formula & symmetry & case & method & theoretical minimum vertical band gap [eV] & observed \\
\hline
cubic tungsten trioxide & - & biaxially strained by -0.5% in the (001) plane & GW (G0W0 from PBE) & 2.248 & unstrained WO3 (P21/c): smallest direct gap 3.5 eV (direct optical gap, photoelectrochemical) \\
ordered Al₀.₅In₀.₅GaO₃ & P3̄m1 & - & GGA-PBE & 2.322 & - \\
monoclinic ordered ZnSe$_{0.5}$Te$_{0.5}$ & Pm & biaxially strained by -2.25% in the (001) plane & HSE06@PBE & 1.887 & unstrained ZnSe0.5Te0.5 (alloy, F-43m): band gap 2.3 eV \\
Na4SrTe2F2 & P4/mmm & - & HSE06@PBE & 1.588 & - \\
tetragonal diindium pentatelluride & I4/m & - & GGA-PBE & 1.092 & - \\
monoclinic ZrMoO$_5$ & Pm & - & GGA-PBEsol & 1.137 & - \\
hexagonal ordered In$_{0.25}$Ga$_{0.75}$N & P$\bar{6}$m2 & - & HSE06@PBE & 1.705 & In0.25Ga0.75N (alloy, wurtzite, P63mc): band gap 2.71 eV (film, spectroscopic ellipsometry) \\
ScGa2AlN4 & P-42m & - & LDA (VWN) & 2.735 & - \\
cubic CaMgFeH$_6$ & F$\bar{4}$3m & biaxially strained by +0.75% in the (110) plane & HSEsol & 3.907 & - \\
NaI & Fm-3m & - & GGA-PBEsol & 3.605 & band gap 5.9 eV (rock salt, mostly low-temperature values) \\
SrPbTi2O6 & P4/mmm & -3% biaxial strain in the (001) plane & GGA-PBEsol & 1.885 & - \\
ZrTi$_2$SnS$_8$ & - & atomically thin sheet, strained +1% along both in-plane axes & PW91 & 0.575 & - \\
orthorhombic ordered Sn$_{0.5}$Si$_{0.5}$O$_2$ & Cmmm & - & HSEsol & 3.535 & - \\
trigonal ordered Cd$_{0.5}$Zn$_{0.5}$S & P3m1 & biaxially strained by +2.4% in the (10$\bar{1}$0) plane & PBE0@PBE & 2.680 & - \\
orthorhombic titanium dioxide & Pnma & - & PBE0 & 5.417 & TiO2 (anatase, I41/amd): smallest direct gap 3.5 eV \\
ZnGeN2 & P21/c & - & r²SCAN & 1.877 & ZnGeN2 (Pna21): band gap 3.2 eV \\
rhombohedral InAlO$_3$ & R$\bar{3}$c & - & AM05 & 2.144 & - \\
tetragonal Mg$_2$CdZnO$_4$ & P4/mmm & - & HSE & 3.925 & - \\
SrCeO3 & P3m1 & +0.8% biaxial strain in the (0001) plane & GGA-PBEsol & 1.913 & - \\
rhombohedral PbBi$_2$ZrO$_6$ & R32 & P = 6 GPa & HSE & 1.562 & - \\
rhombohedral YAlN$_2$ & R$\bar{3}$m & - & HSE06@PBE & 3.399 & - \\
rhombohedral lead metaniobate & R3 & - & GGA-PBEsol & 2.734 & - \\
cubic LaSnAlTiO$_6$ & F$\bar{4}$3m & uniaxially strained by -3.6% along [001] & HSE & 2.908 & - \\
Ga2AlSb3 & Imm2 & - & GW (G0W0 from PBE) & 0.879 & - \\